CsCl-type TlBr / vdW-DF2 (remark: without LO-TO splitting) / highest-frequency Γ mode without LO–TO splitting: 31 cm⁻¹ [experimental value: zone-centre TO phonon 43 cm⁻¹ (infrared reflectivity oscillator fit)]
rhombohedral Bi2Te3 (R-3m) / LDA (remark: without LO-TO splitting) / highest-frequency Γ mode without LO–TO splitting: 140 cm⁻¹ [experimental value: highest zone-centre phonon 133 cm⁻¹ (rhombohedral, 300 K, Raman)]
fluorite CdF$_2$ (Fm$\bar{3}$m) / AM05 (remark: without LO-TO splitting) / highest-frequency Γ mode without LO–TO splitting: 294 cm⁻¹ [experimental value: highest zone-centre phonon 315 cm⁻¹ (300 K, Raman scattering)]
Cu2 Se4 Sn1 Zn1 (I$\bar{4}$2m) / LAK (remark: without LO-TO splitting) / highest-frequency Γ mode without LO–TO splitting: 223 cm⁻¹ [experimental value: Cu2 Se4 Sn1 Zn1 (I-4): highest zone-centre phonon 236 cm⁻¹ (powder, Raman)]
rutile-type MnF$_2$ / BLYP (remark: without LO-TO splitting) / highest-frequency Γ mode without LO–TO splitting: 427 cm⁻¹ [experimental value: highest zone-centre phonon 476 cm⁻¹ (polarized Raman scattering at room temperature)]
Mg1 O1 / vdW-DF-cx (remark: without LO-TO splitting) / highest-frequency Γ mode without LO–TO splitting: 385 cm⁻¹ [experimental value: highest zone-centre phonon 396.5 cm⁻¹ (rocksalt, single crystal, 295 K, infrared reflectance)]
T′-Nd2CuO4 (I4/mmm) / PBE0 (remark: without LO-TO splitting) / highest-frequency Γ mode without LO–TO splitting: 521 cm⁻¹ [experimental value: highest zone-centre phonon 511 cm⁻¹ (tetragonal T' structure, single crystal, infrared reflectivity)]
Al14 Ca12 O33 (I$\bar{4}$) / vdW-DF3-opt2 (remark: without LO-TO splitting) / highest-frequency Γ mode without LO–TO splitting: 913 cm⁻¹
spinel ZnCr2S4 (Fd-3m) / PBE+D3 (remark: D3 may have made this false; without LO-TO splitting) / highest-frequency Γ mode without LO–TO splitting: 380 cm⁻¹
3C-SiC (F-43m) / rVV10 (remark: without LO-TO splitting) / highest-frequency Γ mode without LO–TO splitting: 764 cm⁻¹ [experimental value: highest zone-centre phonon 797.5 cm⁻¹ (3C (zinc blende), 292 K, FTIR reflectance)]
Cl1 Na1 / PBE (remark: without LO-TO splitting) / highest-frequency Γ mode without LO–TO splitting: 151 cm⁻¹ [experimental value: Cl1 Na1 (Fm-3m): highest zone-centre phonon 164 cm⁻¹ (film, far-infrared transmission)]
Cu2SnS3 (Cc) / RPBE (remark: without LO-TO splitting) / highest-frequency Γ mode without LO–TO splitting: 318 cm⁻¹
tetragonal Na3SbS4 (P-421c) / r2SCAN0 (remark: without LO-TO splitting) / highest-frequency Γ mode without LO–TO splitting: 412 cm⁻¹
Mg2 Si1 (Fm$\bar{3}$m) / vdW-DF-cx (remark: without LO-TO splitting) / highest-frequency Γ mode without LO–TO splitting: 277 cm⁻¹ [experimental value: highest zone-centre phonon 267 cm⁻¹ (at 300 K)]
beta-Bi$_2$Mo$_2$O$_9$ / HSE06+D3 (remark: D3 may have made this false; without LO-TO splitting) / highest-frequency Γ mode without LO–TO splitting: 962 cm⁻¹
YVO4 (I41/amd) / B3LYP (remark: without LO-TO splitting) / highest-frequency Γ mode without LO–TO splitting: 914 cm⁻¹ [experimental value: highest zone-centre phonon 891 cm⁻¹ (powder, FT-Raman)]
Ti$_3$AlC$_2$ MAX phase / r2SCANh (remark: without LO-TO splitting) / highest-frequency Γ mode without LO–TO splitting: 684 cm⁻¹ [experimental value: highest zone-centre phonon 663.2 cm⁻¹ (Raman scattering)]
zero-dimensional perovskite Cs$_4$PbBr$_6$ (R$\bar{3}$c) / rVV10 (remark: without LO-TO splitting) / highest-frequency Γ mode without LO–TO splitting: 123 cm⁻¹ [experimental value: Cs4PbBr6 (R-3c): highest zone-centre phonon 126 cm⁻¹ (film, Raman spectroscopy)]
α-KHF$_2$ / PBE0 (remark: without LO-TO splitting) / highest-frequency Γ mode without LO–TO splitting: 1368 cm⁻¹ [experimental value: highest zone-centre phonon 1450 cm⁻¹ (infrared absorption between 90 and 293 K)]
In1 N1 / vdW-DF-cx (remark: without LO-TO splitting) / highest-frequency Γ mode without LO–TO splitting: 558 cm⁻¹ [experimental value: In1 N1 (F-43m): highest zone-centre phonon 457 cm⁻¹ (film, Raman scattering)]
rock-salt SrSe / PET-MAD, harmonic, on a structure that the potential relaxed and DFT didn't (remark: without LO-TO splitting) / highest-frequency Γ mode without LO–TO splitting: 137 cm⁻¹ [experimental value: zone-centre TO phonon 141 cm⁻¹]
rhombohedral Sb$_2$Te$_3$ / RPBE (remark: it relaxed far from the starting structure; without LO-TO splitting) / highest-frequency Γ mode without LO–TO splitting: 163 cm⁻¹ [experimental value: highest zone-centre phonon 165 cm⁻¹ (rhombohedral, Raman spectroscopy)]
Cr2 Hg1 S4 (Fd$\bar{3}$m) / MS2 (remark: without LO-TO splitting) / highest-frequency Γ mode without LO–TO splitting: 385 cm⁻¹
rock-salt NaF (Fm$\bar{3}$m) / OFR2 (remark: without LO-TO splitting) / highest-frequency Γ mode without LO–TO splitting: 264 cm⁻¹ [experimental value: highest zone-centre phonon 250.5 cm⁻¹]